Simulation summary

formula & symmetry & case & method & remark & result & experiment \\
\hline
Sr2RuBiO6 & P4/mmm & - & DFT (PBE) & doubtful: it includes the strain energy of another functional's geometry & formation enthalpy -1.65 eV atom⁻¹ & - \\
alpha-Sn & Fd-3m & - & AM05 & without LO-TO splitting & highest phonon wavenumber at q = 0 (without LO–TO splitting) 184 cm^-1 & Sn (diamond cubic (alpha-Sn), Fd-3m): highest zone-centre phonon = 198 cm⁻¹ (film, 300 K, Raman spectroscopy) \\
monoclinic HfO2 & - & +2.4% uniaxial deformation along [010], cell otherwise fixed & HSE06+D3(BJ) & - & theoretical VBM–CBM gap 5.63 eV & unstrained HfO2 (monoclinic, P21/c): band gap = 6.0 eV (approximate) \\
Y3Al4N7 & C2/m & - & mBJ & - & harmonic mean of the directional hole effective masses 0.705 mₑ & - \\
Sr2ScNbO6 & C2/c & - & SevenNet-l3i5+D3(BJ) (machine-learned potential) & - & volume 13.3 A^3/atom & - \\
SrIn2P2 & P63/mmc & uniaxial strain ε = +3% along [0001] & HSE06@PBE & - & theoretical VBM–CBM gap 1.15 eV & - \\
GeSc2Se2Te2 & C2 & C2 configuration & DFT (PBEsol) & - & formation enthalpy -0.98 eV atom⁻¹ & - \\
Sn3Si5Ge8 & Cm & Cm order with 50% unlike pairs & DFT (PBE) & - & unit-cell parameter a 13.63 angstrom; lattice constant b 4.117 angstrom; c 14.30 angstrom; calculated density 4.529 g/cm³; ⟨dNN⟩ 2.470 angstrom; interaxial angle β in the conventional cell 99.92 degrees & - \\
NdOI & P4/nmm & at 4 GPa & r2SCAN meta-GGA & - & total magnetic moment per atom 1.00 μB/atom & - \\
Mn2NiZn & P4/mmm & - & DFT (PBEsol) & - & total magnetic moment per atom 1.89 μB/atom & - \\
Sc2TlBi3 & P-6m2 & - & r²SCAN+rVV10 & - & volume 30.1 A^3/atom & - \\
Pb2BiTaO6 & Pmm2 & - & rVV10 & - & effective mass of electrons 0.53 mₑ & - \\
ordered W0.5Mo0.5Al5 & P312 & - & revPBE+SOC & - & density of states N(E) averaged over approximately EF ± 0.4 eV 0.193 states/eV per atom & - \\
Li2TaNbO6 & R3 & - & TPSS & doubtful: it includes the strain energy of another functional's geometry & formation enthalpy -2.67 eV atom⁻¹ & - \\
GaInAsN & Pmm2 & - & PET-OMat-S (machine-learned potential) & - & volume 19.5 A^3/atom & - \\
InGa3Al2P6 & P-4m2 & -3% biaxial (110) strain at constant perpendicular cell length & PBE0@PBE & - & theoretical VBM–CBM gap 2.51 eV & - \\
PbCd5S3Se3 & Cm & - & r2SCAN meta-GGA & - & unit-cell parameter a 15.57 angstrom; lattice constant b 4.310 angstrom; c 10.39 angstrom; calculated density 5.360 g/cm³; ⟨dNN⟩ 2.593 angstrom; interaxial angle β in the conventional cell 101.6 degrees & - \\
RuCoNi2Si8 & Cm & - & SevenNet-0 (machine-learned potential) & without LO-TO splitting & highest phonon wavenumber at q = 0 (without LO–TO splitting) 340 cm^-1 & - \\
Sr2ZrTiO6 & Amm2 & - & TPSS & - & relative total energy (P4/mmm phase taken as zero) 0.00 meV atom⁻¹ & - \\
ordered Cd0.5Zn0.5S & R3m & uniaxial strain ε = -1.6% along [0001] & DFT (PBEsol) & - & theoretical VBM–CBM gap 1.30 eV & - \\
Mg3Pb5S7Se & R3m & - & vdW-DF-cx & doubtful: it includes the strain energy of another functional's geometry & formation enthalpy -0.93 eV atom⁻¹ & - \\
Mn3BN3 & P4/mmm & on the lattice of Zn3BN3 & rVV10 & - & total magnetic moment per atom 1.69 μB/atom & - \\
InGa3AlP5 & Imm2 & - & DFT (PBEsol) & - & theoretical Eg^dir 1.325 eV & - \\
TaTiRu2 & P4/mmm & - & r2SCAN meta-GGA & - & Fermi-surface average of vF 3.499 10⁵ m/s & - \\